First-principles data

TiOsSi [P-62m] / r2SCAN / cell volume per atom 13.9 Å^3/atom
distrontium copper trioxide (Sr₂CuO₃) [Immm] / r2SCAN / cell volume per atom 14.5 Å^3/atom [measured: volume = 14.54 Å³/atom (diffraction)]
Ca₂MnOsO₆ [P2₁/m] / r2SCAN / cell volume per atom 11.3 Å^3/atom
NaAlSi₅ [Cmc2₁] / r²SCAN+D3 / cell volume per atom 19.9 Å^3/atom
LuHfIr₂Ge [Imm2] / PBE / cell volume per atom 18.8 Å^3/atom
LaAu [Pm3̄m] / PBE / cell volume per atom 27.1 Å^3/atom
BeCO3 [P21/c] / r²SCAN+rVV10 / cell volume per atom 9.2 Å^3/atom
HfFeIr₂ [P4/mmm], NSP calculation / r2SCAN / cell volume per atom 14.5 Å^3/atom
Sr₄OBr₆ [P6₃mc] / r²SCAN+rVV10 / cell volume per atom 28.6 Å^3/atom
CuZr₃S₆ [P1] / r2SCAN / cell volume per atom 21.1 Å^3/atom
LiYTe₂ [I4₁/amd] / r2SCAN / cell volume per atom 29.1 Å^3/atom
Pd₂Sn [Pnma], NSP calculation / r2SCAN / cell volume per atom 16.8 Å^3/atom
CuVCl₃ [P6₃/m] / r²SCAN+rVV10 / cell volume per atom 20.1 Å^3/atom
Rh₃TlPb₂ [P6/mmm] / r2SCAN / cell volume per atom 20.9 Å^3/atom
NiOsAl2 [P4/mmm], no spin / r2SCAN / cell volume per atom 12.7 Å^3/atom
AgCdP₇ [P321] / r2SCAN / cell volume per atom 27.8 Å^3/atom